DFT results

Compound, Symmetry, System, Method, Remark, Result, measured
orthorhombic Zn2SiO4 (zinc silicate), Imma, -, SevenNet-l3i5+D3(BJ) (machine-learned potential), -, E_form -2.0 eV/atom, "Zn2SiO4 (phenakite type, R-3): formation enthalpy -1636.8 kJ/mol, or -2.4235 eV/atom"
rhombohedral LiRhSe2, R-3m, -, PET-OMAD-S (machine-learned potential), -, Voigt–Reuss–Hill shear modulus 24.83 GPa; modulus of elasticity (Hill average) 65.75 GPa; C11 130.9 GPa; C12 59.46 GPa; C13 38.68 GPa; C33 66.83 GPa, -
tetragonal Ag2InZn, I-4m2, -, PBEsol, -, electronic DOS in a window of about ±0.2 eV centered on the Fermi energy 0.311 states/eV per atom; average band velocity magnitude at EF 9.502 10⁵ m/s; Voigt–Reuss–Hill shear modulus 20.18 GPa; modulus of elasticity (Hill average) 56.43 GPa; C11 111.2 GPa; C12 82.06 GPa, -
Ni4Au, R-3m, -, EAM (force field), -, V/N 12 Å^3/atom, -
monoclinic AlCa2Ga3, Cm, -, PBEsol, -, polycrystalline P-wave velocity 4.985 km s⁻¹; polycrystalline shear wave velocity 2.960 km s⁻¹; Debye characteristic temperature from elastic data 354.8 K, -
Ti2Ag4Ni2B, I4/mmm, -, PBEsol+SOC, -, electronic DOS in a window of about ±0.2 eV centered on the Fermi energy 1.133 states/eV per atom; largest on-site spin moment 1.074 μB; magnitude of the largest atomic orbital magnetic moment 0.006 μB, -
orthorhombic BaCu3O4, Cmmm, -, r²SCAN, -, lattice parameter along the a axis 5.508 angstrom; unit-cell edge length b 10.97 angstrom; c-axis length 3.954 angstrom; mass per unit volume 5.447 g/cm^3; nearest-neighbor distance averaged over all atoms 2.029 angstrom; minimum first-shell coordination distance d_min of Cu 1.914 angstrom, "a = 5.5, b = 10.98, c = 3.92 Å (diffraction, on the paper's own axes)"
orthorhombic AlAsGa3Sb3, Pmm2, -1.2% biaxial strain in the (100) plane, PBEsol, -, "E_strain 2.930 meV per atom; average in-plane normal stress (+ tensile, − compressive) -1.460 GPa", -
L12 MnPt3, Pm-3m, +0.8% biaxial strain in the (110) plane, PBEsol, without LO-TO splitting, highest Γ-point phonon frequency 209 cm-1, -
orthorhombic GeSSeSn, Pmn21, -, vdW-DF3-opt1, -, electron effective mass 0.22 m₀, -
Sr2ZnO2Cl2, C2/m, -, PBEsol, -, hole eff. mass (directional harmonic avg.) 2.147 m₀; Voigt–Reuss–Hill shear modulus 19.54 GPa; modulus of elasticity (Hill average) 51.63 GPa; Poisson's ratio (Hill) 0.321; polycrystalline P-wave velocity 4.244 km s⁻¹, -
Na3Ag2F4Br, Cm, -, r²SCAN, doubtful, hole eff. mass (directional harmonic avg.) 2.619 m₀, -